Simulation summary

* SbNbO4 [Pnna]: DFT (PBEsol) cell volume per atom 13.6 A^3/atom; vs lab value: SbNbO4 (Pna21): volume = 13.47 Å³/atom (diffraction)